Calculated properties

We ran PBE+D3(BJ) on 1T-titanium(IV) telluride and found that its volume is 25.1 Å³/atom. When it is measured, the volume is 26.76 Å³/atom (diffraction).